Formula & Space group & Case & Theory & Remark & Result & measured \\
\hline
Zn$_{5}$Au$_{2}$Y & Immm & (001) in-plane biaxial strain of -1.5% & GGA-PBEsol & - & DOS near E$_{F}$ (about ±0.2 eV) 0.347 states/eV per atom; elastic strain energy 3.141 meV atom⁻¹; ⟨σ$_{∥}$⟩ (tension positive) -1.731 GPa & - \\
FeHfBC & P4/nmm & (001) in-plane biaxial strain of +4.5% & r2SCAN meta-GGA & not the ground state & DOS near E$_{F}$ (about ±0.2 eV) 0.431 states/eV per atom; spin polarisation near the Fermi level -21.46 %; highest spin magnetic moment among all atomic sites 2.000 Bohr magnetons & - \\
ZrSeTe & C2/m & +1.6% strain along [010], no Poisson relaxation & rev-vdW-DF2 & - & DOS near E$_{F}$ (about ±0.2 eV) 0.161 states/eV per atom; elastic strain energy 1.635 meV atom⁻¹; σ (uniaxial, tension positive) 1.275 GPa & - \\
NbErPb$_{2}$O$_{6}$ & Fm$\bar{3}$m & - & r2SCAN meta-GGA & - & DOS near E$_{F}$ (about ±0.2 eV) 0.814 states/eV per atom; spin polarisation near the Fermi level -99.80 %; highest spin magnetic moment among all atomic sites 2.900 Bohr magnetons & - \\
PtCu3 & P4/nmm & +2.4% biaxial strain in the (001) plane & MS2 & - & DOS near E$_{F}$ (about ±0.2 eV) 0.480 states/eV per atom & - \\
Zr$_{2}$O & P$\bar{3}$m1 & - & mBEEF & - & DOS near E$_{F}$ (about ±0.2 eV) 0.266 states/eV per atom; Fermi-surface average of v$_{F}$ 6.190 10⁵ m/s & - \\
θ-CuAl$_{2}$ & I4/mcm & -2.25% [100] uniaxial strain & HSE06 hybrid DFT & doubtful: the k-mesh, or the interpolation on it, may be too coarse & DOS near E$_{F}$ (about ±0.2 eV) 0.295 states/eV per atom & - \\
Cr$_{2}$C & I4/mcm & - & r2SCAN meta-GGA & - & DOS near E$_{F}$ (about ±0.2 eV) 0.792 states/eV per atom & - \\
AuEu & Cmcm & - & DFT-LDA & doubtful: the average over energy may be far from the value at the Fermi level itself, and can even change the other way & DOS near E$_{F}$ (about ±0.2 eV) 2.013 states/eV per atom & - \\
Co4GeSi & P4/mmm & on the lattice of Pt4GeSi & DFT-LDA & - & DOS near E$_{F}$ (about ±0.2 eV) 1.972 states/eV per atom; spin polarisation near the Fermi level -67.99 %; highest spin magnetic moment among all atomic sites 0.707 Bohr magnetons & - \\
TaZnAl2 & P4/mmm & - & BEEF-vdW & - & DOS near E$_{F}$ (about ±0.2 eV) 0.464 states/eV per atom; Fermi-surface average of v$_{F}$ 5.862 10⁵ m/s & - \\
MgZr3N4 & Pm-3m & - & rSCAN & - & DOS near E$_{F}$ (about ±0.2 eV) 0.161 states/eV per atom & - \\
TaBAsO & P4/nmm & on the lattice of VBAsO & SCAN+rVV10 & - & DOS near E$_{F}$ (about ±0.2 eV) 0.615 states/eV per atom & - \\
Co$_{4}$NbLu & F$\bar{4}$3m & - & TM & - & DOS near E$_{F}$ (about ±0.2 eV) 1.286 states/eV per atom & - \\
Zn$_{3}$Sb$_{2}$ & P$\bar{3}$m1 & - & GGA-PBEsol & - & DOS near E$_{F}$ (about ±0.2 eV) 0.311 states/eV per atom; energy difference ΔE with respect to the C2/m phase 26.52 meV atom⁻¹ & - \\
cubic FeLaO$_{3}$ & Pm$\bar{3}$m & - & LAK & - & DOS near E$_{F}$ (about ±0.2 eV) 0.198 states/eV per atom; spin polarisation near the Fermi level -14.90 %; highest spin magnetic moment among all atomic sites 4.141 Bohr magnetons & FeLaO3 (orthorhombic perovskite, Pnma): ordered moment 4.6 μB (for Fe) \\
CuCo$_{4}$Ta & F$\bar{4}$3m & (001) in-plane biaxial strain of +4.5% & BEEF-vdW & - & DOS near E$_{F}$ (about ±0.2 eV) 1.271 states/eV per atom; spin polarisation near the Fermi level -54.18 %; highest spin magnetic moment among all atomic sites 1.022 Bohr magnetons & - \\
MoIrO$_{5}$ & Amm2 & at a pressure of 2 GPa & DFT-LDA & - & DOS near E$_{F}$ (about ±0.2 eV) 0.281 states/eV per atom & - \\
ZrSiC$_{2}$ & Pmm2 & - & rev-vdW-DF2 & - & DOS near E$_{F}$ (about ±0.2 eV) 0.405 states/eV per atom & - \\
Ta$_{2}$PbBaO$_{6}$ & P4/mmm & - & r2SCAN+rVV10 & - & DOS near E$_{F}$ (about ±0.2 eV) 0.336 states/eV per atom & - \\
InAuSb & I4mm & - & DFT-LDA & - & DOS near E$_{F}$ (about ±0.2 eV) 0.465 states/eV per atom; Fermi-surface average of v$_{F}$ 8.020 10⁵ m/s & - \\
In$_{4}$AsSb$_{3}$ & R3m & - & GGA-PBEsol & - & DOS near E$_{F}$ (about ±0.2 eV) 0.047 states/eV per atom & - \\
AlCr$_{8}$ & I4/mmm & -0.5% [001] uniaxial strain & BEEF-vdW & - & DOS near E$_{F}$ (about ±0.2 eV) 0.727 states/eV per atom & - \\
Rh$_{4}$Cr & I4/m & (001) in-plane biaxial strain of -3% & MS-B86bl & - & DOS near E$_{F}$ (about ±0.2 eV) 0.894 states/eV per atom; spin polarisation near the Fermi level 29.43 %; highest spin magnetic moment among all atomic sites 2.410 Bohr magnetons & - \\
U2Ni2In & P4/mbm & - & DFT-LDA & - & DOS near E$_{F}$ (about ±0.2 eV) 2.373 states/eV per atom; spin polarisation near the Fermi level 68.18 %; highest spin magnetic moment among all atomic sites 0.883 Bohr magnetons & - \\
Sn$_{2}$TiSe$_{6}$ & R$\bar{3}$ & in the unit cell of TiSn$_{2}$S$_{6}$ & r2SCAN+D3(BJ) & - & DOS near E$_{F}$ (about ±0.2 eV) 0.185 states/eV per atom & - \\
SnCN2 & R-3m & on the lattice of ZnCN2 & HSE06 hybrid DFT & - & DOS near E$_{F}$ (about ±0.2 eV) 0.128 states/eV per atom & - \\
Ga$_{2}$Cu$_{3}$Sb & P4/mmm & - & WC & - & DOS near E$_{F}$ (about ±0.2 eV) 0.408 states/eV per atom & - \\
Cu$_{4}$Al$_{3}$ & I4/mmm & -1% [001] uniaxial strain & optPBE-vdW & - & DOS near E$_{F}$ (about ±0.2 eV) 0.199 states/eV per atom & - \\
BiGd$_{2}$O$_{2}$ & I4/mmm & - & EV93 & - & DOS near E$_{F}$ (about ±0.2 eV) 0.132 states/eV per atom; spin polarisation near the Fermi level -7.98 %; highest spin magnetic moment among all atomic sites 6.747 Bohr magnetons & - \\
Pd$_{2}$Ti & I4/mmm & - & MS2 & - & DOS near E$_{F}$ (about ±0.2 eV) 0.680 states/eV per atom; Fermi-surface average of v$_{F}$ 3.407 10⁵ m/s & - \\
RuLu & Pm$\bar{3}$m & - & r2SCAN meta-GGA & - & DOS near E$_{F}$ (about ±0.2 eV) 0.886 states/eV per atom; Fermi-surface average of v$_{F}$ 5.623 10⁵ m/s; Hill shear modulus 56.77 GPa; Young's modulus E in the Hill approximation 149.6 GPa; elastic stiffness constant C$_{11}$ 237.9 GPa; elastic stiffness constant C$_{12}$ 86.39 GPa & - \\